First-principles data

HSE06 gives RaP$_{2}$O$_{6}$ (P$\bar{3}$1m, no. 162) an elastic stiffness constant C$_{33}$ of 248.6 GPa, an elastic stiffness constant C$_{44}$ of 46.65 GPa, a Hill-averaged Poisson ratio of 0.274, a longitudinal wave velocity of the polycrystalline aggregate of 6.654 km/s, a transverse elastic wave velocity in the polycrystal of 3.711 km/s and a Debye temperature (elastic) of 536.4 K. LDA gives Ti$_{3}$Pt$_{4}$Bi$_{4}$ (I$\bar{4}$2m, no. 121) (biaxial ε$_{∥}$ = -2%, (100) plane) a calculated E$_{g}$ of 0.3 eV. r²SCAN predicts that Cu7S5SeTe (R3m) (at 12 GPa) has a lattice constant a of 3.474 Å, a unit-cell parameter c of 66.40 Å, a ρ of 5.825 g/cm3, an average distance from each atom to its closest neighbor of 2.181 Å, a shortest Te–neighbor distance in the first coordination shell of 2.464 Å and a longest Te bond length in the first coordination shell of 2.478 Å. vdW-DF3-opt2 gives HfMoPtS$_{6}$ (P3m1, no. 156) a mean atomic volume of 19 Å³ per atom. rVV10 predicts that C$_{16}$H$_{16}$N$_{2}$S$_{4}$ (P$\bar{1}$, no. 2) (remark: doubtful) has a reciprocal of the direction-averaged inverse hole effective mass of 6.768 m₀. LDA gives Cu4AgSn (C2) (remark: doubtful: it includes the strain energy of another functional's geometry) a heat of formation of 0.1 eV atom⁻¹. PET-OMat-S (machine-learned potential) predicts that LaZn$_{3}$Al (I4mm, no. 107) (+1.6% [110] uniaxial strain) has a mean atomic volume of 20 Å³ per atom. AM05 predicts that BaCa$_{2}$Pb (Cmcm, no. 63) (remark: without LO-TO splitting) has a top zone-centre optical mode of 176 cm^-1. r²SCAN gives Mn$_{5}$Pt (Pmmm, no. 47) (in the Mn$_{5}$Co lattice) an average distance from each atom to its closest neighbor of 2.241 Å and a ⟨d⟩ from the Pt site to its 14 NNs of 2.562 Å. Experiment gives unstrained ZnTe (F-43m) a volume of 28.08 Å³/atom (diffraction). bond-order (force field) gives ZnTe (zinc telluride) (P6$_{3}$mc, no. 186) (biaxial ε$_{∥}$ = +2%, (0001) plane) a mean atomic volume of 28 Å³ per atom. HSE06 predicts that Ni3Pt4Cu (P4/mmm) (+3% uniaxial strain along [001], other dimensions held) has a magnetic moment of 0.6 μ_B/atom. LAK predicts that Y$_{4}$CPb$_{2}$ (I4/mmm, no. 139) (remark: doubtful: it includes the strain energy of another functional's geometry) has a heat of formation of -0.7 eV atom⁻¹. r²SCAN predicts that LaCuAg$_{3}$Si$_{2}$ (Amm2, no. 38) (+3% biaxial strain parallel to (001), zero out-of-plane strain) has a density of states within about 0.2 eV of the Fermi energy of 0.345 states/eV per atom and a mean in-plane stress (negative in compression) of 5.541 GPa. PET-OMAD-S (machine-learned potential) gives ordered Ba$_{0.25}$Ca$_{0.75}$MgSbH (I4mm, no. 107) (remark: without LO-TO splitting) a top zone-centre optical mode of 936 cm^-1. PBEsol predicts that ordered Al$_{0.75}$Ga$_{0.25}$O (C2, no. 5) (biaxial ε$_{∥}$ = -2%, (001) plane) has an absorption edge at α = 10 μm⁻¹ of 2.363 eV, a 589 nm reflectivity of 19.83 %, a refractive index at 589 nm of 2.606, an Im(ñ) at 589 nm of 0.009, a refractive index at 193 nm of 2.120 and an Im(ñ) at 193 nm of 0.702. PET-OMat-S (machine-learned potential) predicts that Rh$_{4}$Ir$_{2}$In$_{2}$BC (I4/mmm, no. 139) (remark: without LO-TO splitting) has a top zone-centre optical mode of 780 cm^-1.